DFT results

We ran HSE06 hybrid DFT on ZrTiO4 (space group P-4m2, no. 115) and found that its calculated smallest direct gap is 3.971 eV. In experiments on ZrTiO4 (alloy, Pbcn), the band gap is 3.65 eV (diffuse reflectance at room temperature).
We ran PBE+D3(BJ) on AgInS2 (space group R-3m, no. 166) and found that its enthalpy of formation is -0.49 eV atom⁻¹.
We ran r2SCAN+rVV10 on SbNbTe4 (space group P-6m2) and found that its DOS within ~0.2 eV of EF is 0.705 states/eV per atom.
When GaAlAs2 (space group P3m1, no. 156) is calculated with PBE+D4, the CBM effective mass is 0.05 m_e.
When NbWO4 (space group Cmmm) (+3% biaxial strain in the (001) plane, other dimensions held) is calculated with DFT (PBE), the DOS within ~0.2 eV of EF is 0.534 states/eV per atom, the E_strained − E_unstrained is 38.40 meV per atom and the mean biaxial stress (tension positive) is 16.32 GPa.
We ran DFT-LDA on Ge2Bi2Te5 (space group Cm, no. 8) ((001) in-plane biaxial strain of +0.8%) and found that its volume per atom is 31.4 Å³ per atom.
When AlCl3 (space group C2/m, no. 12) ((001) in-plane biaxial strain of -2%) is calculated with PBEsol+D3, the calculated energy band gap is 4.93 eV.
When NaScF4 (space group R-3m, no. 166) is calculated with DFT (PBEsol), the volume per atom is 12.1 Å³ per atom. In the lab, NaScF4 (P31) shows a volume of 12.50 Å³/atom (293 K, diffraction).
We ran GW (G₀W₀@PBE) on wurtzite MgTe ((0001) in-plane biaxial strain of -4.5%) and found that its calculated energy band gap is 3.54 eV. When unstrained MgTe (β, wurtzite, P63mc) is measured, the band gap is 3.49 eV (direct).
When Li3Fe2NiO6 (space group C2/m, no. 12) is calculated with r2SCAN meta-GGA, the maximum local spin moment is 4.020 μ_B.
We ran DFT (PBEsol) on akimotoite (MgSiO3) (space group R-3) (+3% biaxial strain in the (0001) plane) and found that its strain perpendicular to the (0001) plane is -1.295 %.
We ran r2SCAN meta-GGA on Li2Ca4HgCd (space group R-3m, no. 166) and found that its DOS within ~0.2 eV of EF is 0.859 states/eV per atom.
We ran DFT (PBE) on Mg4Hg3O7 (space group R-3m, no. 166) and found that its enthalpy of formation is -1.54 eV atom⁻¹.
We ran r2SCAN meta-GGA on zinc-blende GaN (space group F-43m) (+2% biaxial strain in the (001) plane) and found that its calculated smallest direct gap is 1.927 eV. Experimentally, unstrained GaN (zincblende, F-43m) has a band gap of 3.28 eV (0 K).
When LiBe2Ge2 (space group P4/nmm, no. 129) is calculated with PET-MAD-S 1.6 (machine-learned potential) (remark: without LO-TO splitting), the highest-frequency Γ mode without LO–TO splitting is 618 cm^-1.
When Ge3Sn (space group R3m, no. 160) (-3% [11-20] uniaxial strain) is calculated with SevenNet-l3i5 (machine-learned potential), the volume per atom is 26.1 Å³ per atom.